Benchmark for MnSnTeO6 (P321)

Net moment
- calculated, r²SCAN+U: 0.186 μB/atom
- lab: 0.5444 μB (saturation moment per atom, chiral trigonal, MnSb2O6 type, powder, 2.5 K, pulsed-field magnetisation)